the reaction cyclo[CH2CH2CH2CHCH]* → cyclo[CH2CH2CHCHCH]* + H* on Al-terminated Al3Ta(110); r²SCAN+rVV10//rev-vdW-DF2 (remark: not checked against measurements); reaction energy (each species adsorbed separately) 0.17 eV
amorphous InGaZnO<sub>4</sub>, Zn atom (bonded to 5 O; 2.81 Å from the defect) at an O vacancy holding two H (charge 0; as two H on metals; the missing O was bonded to 3 In and 1 Zn; nearest metals Zn at 1.9 Å, In at 2.2 Å, In at 2.2 Å, In at 2.3 Å and Zn at 3.0 Å); r²SCAN (remark: such values missed their lab check; a learned potential made the glass); quadrupole coupling C_Q of ⁶⁷Zn 23.7 MHz; field-gradient asymmetry η 0.50
cubic Ir (iridium) (Fm-3m, cubic), substitutional Os on the Ir site at the maximum of the generalized stacking fault energy (GSFE) curve for 1/6[11-2] slip on the (111) plane; r²SCAN; Bader charge of Os (on the site nearest the fault plane) 0.33 e; distance from Os to its nearest atom (on the site nearest the fault plane) 2.662 Å; Bader charge of Os (far from the fault) 0.34 e; distance from Os to its nearest atom (far from the fault) 2.704 Å; relaxation volume (far from the fault) -0.2 Å³
the aqueous cleavage of the Si-O bond of Si(OSiH3)(OH)2-OSiH3 (a cluster model of SiO2) by water (helped by H2PO4⁻), 3 further explicit waters, etchant at 1 mol/L, associative path; PBE0-D3(BJ)/SMD//B3LYP-D4 (remark: this method missed its lab check); Gibbs energy barrier at 25 °C (largest rise from the reactants or any minimum reached first) 60.1 kJ/mol; log10 of the Eyring rate per bond in s⁻¹ (25 °C, 1 mol/L of etchant) 2.3
alpha-gallium nitride, Ir substitutional on Ga (Ir<sub>Ga</sub>); r²SCAN; distance from the Ir atom to its nearest neighbour, N (charge +2) 1.94 Å; displacement of the Ir atom from the lattice site (charge +2) 0.08 Å; distance from the Ir atom to its nearest neighbour, N (charge +1) 2.00 Å; displacement of the Ir atom from the lattice site (charge +1) 0.11 Å; distance from the Ir atom to its nearest neighbour, N (charge 0) 2.06 Å; displacement of the Ir atom from the lattice site (charge 0) 0.01 Å
rhombohedral NiBr<sub>2</sub> (nickel bromide) (R-3m, rhombohedral); rev-vdW-DF2 (remark: open d shells are described poorly without a U); volume 23.3 Å³/atom [experimental value: volume 24.21 Å³/atom (diffraction)]
a 3-atom Mg cluster on monolayer WSe2, lowest form found, unreacted with the surface; rev-vdW-DF2 (remark: the same calculation in r2SCAN+rVV10 missed its lab check); binding energy per atom against isolated adatoms (positive if bound) 0.23 eV; energy to detach one atom as an isolated adatom 0.46 eV; energy per atom relative to the bulk metal 0.88 eV; binding energy per atom against free atoms (positive if bound) 0.49 eV
SF<sub>6</sub> on fluorinated β-phase Ga<sub>2</sub>O<sub>3</sub>(010) with terminal and bridging F densities of 2.9 and 8.7 nm⁻², associative (non-dissociative) adsorption at 0.73 nm⁻²; r²SCAN+rVV10 (remark: the surface is metastable, as it has a lower form); deformation energy of the surface 0.03 eV; deformation energy of the adsorbate 0.04 eV; interaction energy of the deformed adsorbate and surface -0.54 eV; nonlocal dispersion term of the adsorption energy -0.30 eV